How well do first-principles methods describe Li2CuSn2 (I41/amd)?

### Lattice constant a
| source | value | notes |
|---|---|---|
| r2SCAN | 4.421 Å | calculated |
| experiment | 4.426 Å | single crystal, single-crystal X-ray diffraction |

### Lattice constant c
| source | value | notes |
|---|---|---|
| r2SCAN | 19.27 Å | calculated |
| experiment | 19.409 Å | single crystal, single-crystal X-ray diffraction |